First-principles data

Within MS-B86bl, CaPd3Au2 (space group P6/mmm) is found to have a density of states within about 0.2 eV of the Fermi level of 0.538 states/eV per atom.

InS (space group Pnnm) (ε_biax = -3% in the (010) plane) was studied in GGA-PBEsol (remark: doubtful: it relaxed to a cell whose proportions differ from the given one's by over 8%), where its computed smallest direct gap equals 1.334 eV. In the lab, unstrained InS (orthorhombic, Pnnm) shows a smallest direct gap of 2.58 eV (single crystal, 10 K, optical absorption).

RbAu3S2 (space group P-3m1) was studied in MS1, where its volume equals 29 Å³ per atom.

Within r2SCAN+rVV10, LiAgTeBr6 (space group R3) is found to have a formation energy of -0.9 eV per atom.

Ba2RhTaO6 (space group Fm-3m) was studied in r2SCAN meta-GGA, where its lowest optical phonon at the zone centre (negative if imaginary) equals 125.3 cm⁻¹ and its mean lattice thermal conductivity at 300 K equals 9.997 W/(m K).

Sc2In2AlN5 (space group R-3m) was studied in r2SCAN meta-GGA (remark: without LO-TO splitting), where its highest zone-center phonon equals 681 cm⁻¹.

Within GGA-PBEsol, BaAgP (space group Cmcm) is found to have a volume of 25 Å³ per atom. In experiments on BaAgP (P63/mmc), the volume is 25.76 Å³/atom (diffraction).

Within DFT-LDA, LaEr2In3 (space group P4/mmm) is found to have a density of states within about 0.2 eV of the Fermi level of 3.760 states/eV per atom, a spin polarisation near the Fermi level of -82.24 % and a largest spin moment on one atom of 2.375 μB.